Computed values

Compound & Symmetry & Case & expt. & Method & Remark & Result \\
\hline
melilite-type Sr₂MnGe₂OS₆ & - & - & a = 9.521, c = 6.2 Å (293 K, diffraction) & r²SCAN & not the ground state & cell parameter a 9.534 angstrom; unit cell dimension c 6.224 angstrom \\
rhombohedral YInSe₂ & No. 166 & - & - & r²SCAN & - & cell parameter a 4.137 angstrom; unit cell dimension c 23.16 angstrom \\
orthorhombic YSi & No. 63 & - & - & r²SCAN & - & Debye temperature derived from elastic moduli 454.7 K \\
monoclinic ScIrO₄ (001) surface & No. 14 & 3.5 Å film & - & HISS & - & IP 7.83 eV \\
Ba2OHI & C2/m & (100) surface, 18.2 Å film & - & r2SCAN+D3(BJ)-ATM & - & conduction band minimum below the vacuum level 1.24 eV \\
ScIn4N5 & I4/m & - & - & MACE-MPA-0 (machine-learned potential) & without LO-TO splitting & top zone-centre optical mode 462 cm-1 \\
InAu2SbBi2 & - & (11-20) film, about 9 Å thick (on the ordered crystal's own axes), with Al for the outermost In & - & HSE & - & N(E) within ~0.2 eV of E_F 0.381 states/eV per atom \\
monoclinic BaGe₂Sb₂ & No. 12 & - & - & SevenNet-0 (machine-learned potential) & - & mean atomic volume 31.7 Å³ per atom \\
orthorhombic MgH₂OCl₂ & No. 62 & - & - & HSE & - & calculated E_gap 6.93 eV \\
rhombohedral MnGa & No. 166 & - & - & HSE & doubtful: it includes the strain energy of another functional's geometry & formation energy from the elements 0.03 eV/atom \\
orthorhombic TlFeBr₃ (010) surface & No. 62 & 3.8 Å film & - & GGA-PBEsol & - & conduction band minimum below the vacuum level 4.48 eV \\
orthorhombic LaTaO₄ & - & scandium on the tantalum site (Sc_Ta), 1 in 4 & - & r²SCAN & - & calculated largest spacing between adjacent energy levels near the Fermi level 2.508 eV; calculated gap between the highest occupied and lowest unoccupied levels 0.673 eV \\